With DFT (PBEsol), we obtain for orthorhombic CoCuGaAs (space group #31) a N(E) within ~0.2 eV of E$_F$ of 0.404 states/eV per atom.
With DFT (PBE), we obtain for a neutral O vacancy in cubic perovskite SrCrO3 (space group Pm-3m) (40-atom cell) a M$_{tot}$ per cell of 0.000 μ_B and a maximum site-projected spin moment of 1.597 μ_B.
Calculations on an isolated sheet of monoclinic Pb$_3$SnO$_4$ (space group #6) (1 layer) with HSE06 hybrid DFT (remark: doubtful) yield a CBM depth below vacuum of 2.38 eV.
With HSE06@PBE, we obtain for Cd4Zn2Te5S (space group P1) a theoretical electronic band gap of 1.51 eV.
With r2SCAN meta-GGA, we obtain for a neutral Zr-on-Ti antisite (site 1 of 2) in HfZrTi2O8 (space group Pm) (24-atom cell, from the pure elements) (remark: doubtful: it includes the strain energy of another functional's geometry) an E$_f$ of -0.82 eV.
Experimentally, ZrN (Fm-3m) has a work function of 3.9 eV. With DFT-LDA, we obtain for the rock-salt zirconium(III) nitride (0 0 1) surface (space group #225) (11.5 Å film) a vacuum work function of 2.73 eV.
As measured, ZrTiO4 (alloy, Pbcn) has a band gap of 3.65 eV (diffuse reflectance at room temperature). With AM05, we obtain for monoclinic zirconium titanate (space group #13) a theoretical electronic band gap of 2.80 eV.
Calculations on Ba2SrHfTi2O9 (space group Cmmm) with HSEsol (remark: doubtful: it includes the strain energy of another functional's geometry) yield a mixing enthalpy with respect to Cmmm Ba$_2$SrTi$_3$O$_9$ and Cmmm Ba$_2$SrHf$_3$O$_9$ of 10.17 meV atom⁻¹.
With PBE+D3(BJ), we obtain for trigonal SnBi$_2$Sb$_2$Te$_7$ (space group #164) a lattice parameter a of 4.352 angstrom and a cell parameter along the c axis of 23.60 angstrom.
Calculations on Al substituting for Zn in ZnN2O6 (space group Pa-3) (1 in 4) with DFT (PBE) yield a M$_{tot}$ per cell of 1 μ_B and a maximum site-projected spin moment of 0.089 μ_B.
With r2SCAN+rVV10, we obtain for neutral $\mathrm{V_{Fe}}$ (site 3 of 3) in hexagonal Fe$_7$Ru (space group #187) (24-atom cell) (remark: doubtful: the cells may be in different spin or electronic states, so their differences needn't come from the stated change) a N(E) within ~0.4 eV of E$_F$ of 1.027 states/eV per atom.
Calculations on $\mathrm{Ta_{W}}$ (site 4 of 4) in trigonal W$_4$S$_5$Se$_3$ (space group #156) (1 in 12) with PBE+D3(BJ) yield an energy of substitution of -0.61 eV.
Calculations on rhombohedral LaAsI$_6$ (space group #146) with rev-vdW-DF2 (remark: doubtful: it includes the strain energy of another functional's geometry) yield a mixing enthalpy with respect to R$\bar{3}$ LaI$_3$ and R$\bar{3}$ AsI$_3$ of 17.40 meV atom⁻¹.
Calculations on the cubic GdPd$_3$ (1 1 1) surface (space group #221) (4.7 Å film) with DFT (PBEsol) yield a magnetic moment per atom of 1.80 μB/atom.
With DFT (PBEsol), we obtain for the (001) surface of MgSb2 (space group P21/m) (8.4 Å film) a nearest-neighbor distance averaged over all atoms of 2.874 angstrom, a film thickness (nucleus to nucleus) of 6.639 angstrom and a shortest interatomic distance d$_{min}$ of 2.849 angstrom.
Calculations on the (100) surface of ZrVSi (space group P4/nmm) (5.5 Å film) with DFT (PBE) yield a nearest-neighbor distance averaged over all atoms of 2.576 angstrom, a film thickness (nucleus to nucleus) of 3.724 angstrom and a shortest interatomic distance d$_{min}$ of 2.499 angstrom.